DFT results

We ran GGA-PBEsol on MgZnO2 in P-4m2 and found that its average volume per atom is 11.8 Å³/atom.
We ran GFN1-xTB (tight binding) on rock-salt PbTe in Fm-3m and found that its average volume per atom is 30.1 Å³/atom. Measurements on it find a volume of 29.18 Å³/atom (diffraction).
When vacancy-ordered double perovskite Cs2TeCl6 is calculated with GGA-PBEsol, the average volume per atom is 31.5 Å³/atom. When it is measured, the volume is 31.69 Å³/atom (diffraction).
When W2Nb in P-3m1 is calculated with MACE-MPA-0 (machine-learned potential), the average volume per atom is 16.7 Å³/atom.
When MoVC2 in R-3m is calculated with optB88-vdW, the average volume per atom is 9.8 Å³/atom.
When HgTe in F-43m is calculated with SCAN, the average volume per atom is 34.2 Å³/atom. As measured, it has a volume of 33.85 Å³/atom (diffraction).
We ran r²SCAN on NiI in Fm-3m, No. 225 and found that its average volume per atom is 20.1 Å³/atom.
We ran PET-OMAD-S (machine-learned potential) on hexagonal CdTe in P63mc, No. 186 and found that its average volume per atom is 34.3 Å³/atom. Experiment gives CdTe (F-43m) a volume of 34.01 Å³/atom (diffraction).
We ran PET-MAD-S 1.6 (machine-learned potential) on B3 BeS (+0.8% uniaxial deformation along [111]) and found that its average volume per atom is 14.5 Å³/atom.
We ran DFT-LDA on ZrNbN2 in P-6m2 and found that its average volume per atom is 10.9 Å³/atom.
When antifluorite Na2Se in Fm-3m, No. 225 (+1.5% uniaxial deformation along [001]) is calculated with rSCAN, the average volume per atom is 26.2 Å³/atom. Measurements on unstrained Na2Se (Fm-3m) find a volume of 26.31 Å³/atom (diffraction).
We ran PET-OMAD-S (machine-learned potential) on RbBiS2 in R-3m, No. 166 and found that its average volume per atom is 28.0 Å³/atom.
When rock-salt SrSe in Fm-3m (at 2 GPa) is calculated with PET-OMat-S (machine-learned potential), the average volume per atom is 29.9 Å³/atom. Experimentally, SrSe (Fm-3m) at ambient pressure has a volume of 30.23 Å³/atom (diffraction).
When B3N2P in I-4m2, No. 119 is calculated with r²SCAN, the average volume per atom is 7.7 Å³/atom.
We ran r²SCAN on TiTa2C3 in I4/mmm, No. 139 and found that its average volume per atom is 10.8 Å³/atom.
When B2 ZrRu in Pm-3m, No. 221 is calculated with r²SCAN, the average volume per atom is 17.3 Å³/atom. In experiments on it, the volume is 17.21 Å³/atom (diffraction).
We ran PET-OMAD-S (machine-learned potential) on CdHgSe2 in P-4m2, No. 115 and found that its average volume per atom is 28.5 Å³/atom.
When SiGe in P-6m2, No. 187 is calculated with GFN1-xTB (tight binding), the average volume per atom is 23.2 Å³/atom.
When Ti3Al in P63/mmc (at 4.5 GPa) is calculated with DFT-LDA, the average volume per atom is 15.1 Å³/atom. As measured, Ti3Al (P63/mmc) at ambient pressure has a volume of 16.72 Å³/atom (300 K, diffraction).
When BaAlGeH in P3m1 (+1% biaxial strain in the (0001) plane) is calculated with BLYP, the average volume per atom is 23.7 Å³/atom. Experiment gives unstrained BaAlGeH (P3m1) a volume of 21.32 Å³/atom (300 K, diffraction).
We ran GGA-PBE on perovskite-type ScRh3B and found that its average volume per atom is 14.1 Å³/atom. Experimentally, it has a volume of 13.56 Å³/atom (diffraction).
We ran GGA-PBEsol on Ga2AlP3 in I-4m2 and found that its average volume per atom is 20.2 Å³/atom.
When LaSi2 in I4/mmm, No. 139 is calculated with GGA-PBEsol, the average volume per atom is 24.5 Å³/atom.
When zircon-type LuVO4 in I41/amd, No. 141 is calculated with GGA-PBE, the average volume per atom is 13.1 Å³/atom. As measured, it has a volume of 12.80 Å³/atom (298 K, diffraction).
When Ta3NbRu4Sb4 in P-43m, No. 215 is calculated with PET-OMAD-S (machine-learned potential), the average volume per atom is 19.1 Å³/atom.
We ran MEAM (force field) on B11 ZrAg in P4/nmm and found that its average volume per atom is 20.0 Å³/atom. Measurements on ZrAg (P4/nmm) find a volume of 19.85 Å³/atom (diffraction).
We ran vdW-DF-C09 on O3-NaScO2 in R-3m and found that its average volume per atom is 11.6 Å³/atom. Measurements on it find a volume of 11.77 Å³/atom (diffraction).
When alpha-quartz SiO2 in P3121, No. 152 (+1% isotropic strain within the (0001) plane) is calculated with non-SCC DFTB (tight binding), the average volume per atom is 12.5 Å³/atom. In the lab, unstrained SiO2 (P3121) shows a volume of 12.56 Å³/atom (diffraction).
We ran PET-MAD-S 1.6 (machine-learned potential) on rutile-type IrO2 (under 1.5 GPa) and found that its average volume per atom is 10.6 Å³/atom. In experiments on IrO2 (P42/mnm) at ambient pressure, the volume is 10.68 Å³/atom (diffraction).
When InGaN2 in P3m1, No. 156 (-1% isotropic strain within the (0001) plane) is calculated with DFT-LDA, the average volume per atom is 13.0 Å³/atom.
When Ga2BP3 in P3m1, No. 156 is calculated with PET-MAD-S 1.6 (machine-learned potential), the average volume per atom is 17.2 Å³/atom.
We ran GGA-PBEsol on In2GaN3 in P-3m1, No. 164 and found that its average volume per atom is 11.5 Å³/atom.